DFT results

At the PBEsol level, cubic potassium calcium magnesium fluoride K2CaMgF6 (Fm-3m, no. 225) shows an electron band mass of 0.53 m₀.

Experimentally, YNiSb (F-43m) at ambient pressure has a volume of 20.96 Å³/atom (diffraction). According to PBEsol, YNiSb (F-43m) (at 3 GPa) has an atomic volume of 20.0 A^3/atom.

At the EAM (force field) level, β-PtAl shows an atomic volume of 15.4 A^3/atom.

According to PBEsol, cubic intermetallic LuAg (Pm-3m, no. 221) has a Debye temperature derived from elastic moduli of 219.1 K.